crystal	space group	system	theory	result	experimental value
triclinic MgO₈TiV₂	No. 2	-	r²SCAN+U	volume 12 Å3/atom	-
(111)-oriented cubic H₂Tm surface	No. 225	-	r²SCAN	surface formation energy 0.9 J m-2	-
monoclinic O₄VW	No. 7	-	r²SCAN+U	crystallographic density D_x 6.72 g/cc; energy relative to competing phases 77 meV/atom	-
(12̄1)-oriented triclinic As₄Cl₆F₇ORb₃ surface	No. 1	-	r²SCAN	surface formation energy 0.1 J m-2	-
rhombohedral HfMo₂Nb₂Ti₃	No. 160	-	r²SCAN	net spin moment 0.0 μB/atom	-
scheelite GeO₄Zr	-	-	r²SCAN+rVV10	ΔH_f -2.9 eV per atom	-
orthorhombic B₂Be₂O₅	No. 44	-	r²SCAN	crystallographic density D_x 3.13 g/cc; energy relative to competing phases 120 meV/atom; cohesive energy 6.44 eV per atom	-
tetragonal Bi₂Mg₃	No. 122	temperature: 900, bands: hse06, carriers: holes, doping: 19	perturbation theory (r²SCAN)	AMSET input high-frequency relative permittivity 10.8	-
tetragonal NiP₄Si₅	No. 82	-	Meep, on r²SCAN with the gap of HSE06	wire grid polarizer contrast ratio at 365 nm 42.9 dB; wire grid polarizer transmission (365 nm) 62 %	-
cubic CHfRu₃	No. 221	-	r²SCAN	volume 13 Å3/atom	-
hexagonal Cl₆InKTh	No. 174	-	r²SCAN+rVV10	net spin moment 0.0 μB/atom	-
trigonal CaCd₂Sb₂	No. 164	-	r²SCAN+rVV10	volume 28 Å3/atom	volume = 28.44 Å³/atom (diffraction)